DFT results

Co3NiSi8 (Pm-3m) by GGA-PBEsol → cell volume per atom 13 A^3/atom
MgCdZnO3 (P3m1), uniaxially strained by -1.5% along [1-100] by r2SCAN-L → cell volume per atom 13 A^3/atom
Ti2IrRhSb2 (P-4m2) by r²SCAN → cell volume per atom 19 A^3/atom
Ru4CuPtAl6 (C2/m) by HSE → cell volume per atom 13 A^3/atom
Ti8PbGe3 (Imm2) by r²SCAN → cell volume per atom 16 A^3/atom
BeZn3O4 (I-42m) by r²SCAN → cell volume per atom 10 A^3/atom
SbP3 (P1) by rVV10 → cell volume per atom 23 A^3/atom
TaMoSi (Fmmm) by HISS → cell volume per atom 15 A^3/atom
PdGe (P213) by r²SCAN → cell volume per atom 16 A^3/atom [experiment: PdGe (Pnma): volume = 15.75 Å³/atom (diffraction)]
AuSnSb (P3m1), pressurized to 6 GPa by MS-PBEl → cell volume per atom 23 A^3/atom
PbSn2Se3 (P-3m1) by GGA-PBEsol → cell volume per atom 27 A^3/atom
In3AsSb2 (I-4m2) by GGA-PBEsol → cell volume per atom 32 A^3/atom
2H-Si, uniaxially strained by +1% along [0001] by r²SCAN → cell volume per atom 20 A^3/atom [experiment: unstrained Si (Fd-3m): volume = 20.02 Å³/atom (298 K, diffraction)]
YScGa (P4/nmm) by MACE-MPA-0 (machine-learned potential) → cell volume per atom 24 A^3/atom
YSbO2S (P3m1) by GGA-PBEsol → cell volume per atom 16 A^3/atom
RbYS2 (R-3m) by GGA-PBEsol → cell volume per atom 26 A^3/atom [experiment: volume = 26.95 Å³/atom (302 K, diffraction)]
Zr3In2Ga (P4/mmm) by AM05 → cell volume per atom 20 A^3/atom
YGa2 (P6/mmm) by HSE → cell volume per atom 21 A^3/atom [experiment: volume = 21.10 Å³/atom (diffraction)]
ZrSnSSe3 (Cm) by r2SCAN+D3(BJ) → cell volume per atom 25 A^3/atom
Ti4ZnC2Sb (P-6m2) by r²SCAN → cell volume per atom 14 A^3/atom
cubic perovskite BaNbO3 by GGA-PBEsol → cell volume per atom 13 A^3/atom [experiment: volume = 13.18 Å³/atom (diffraction)]
ZrIr2Zn (P4/mmm) by HSE → cell volume per atom 15 A^3/atom
GeSi3C3Sn (Cm) by r2SCAN+SOC → cell volume per atom 14 A^3/atom
Ba3SSe2 (Immm) by r²SCAN → cell volume per atom 35 A^3/atom
Rb2AgInF6 (Fm-3m) by PET-OMAD-S (machine-learned potential) → cell volume per atom 18 A^3/atom
Cu3Mn (R-3m) by HSE12s (remark: not the ground state) → cell volume per atom 14 A^3/atom
La2Pb2S3OCl2 (Pm) by r²SCAN → cell volume per atom 31 A^3/atom
YNi4Ge (Cmmm) by MACE-MPA-0 (machine-learned potential) → cell volume per atom 14 A^3/atom
ordered Mg0.75Cd0.25 (Pm-3m) by r²SCAN → cell volume per atom 22 A^3/atom
InTe (R-3m) by PET-OMAD-S+D3(BJ) (machine-learned potential) → cell volume per atom 33 A^3/atom [experiment: InTe (Fm-3m): volume = 29.22 Å³/atom (diffraction)]
La2HfZrO7 (Cm) by PET-MAD-S 1.6 (machine-learned potential) → cell volume per atom 18 A^3/atom
PdIn2 (I4/mcm), -1.6% (100) biaxial strain by HSE → cell volume per atom 20 A^3/atom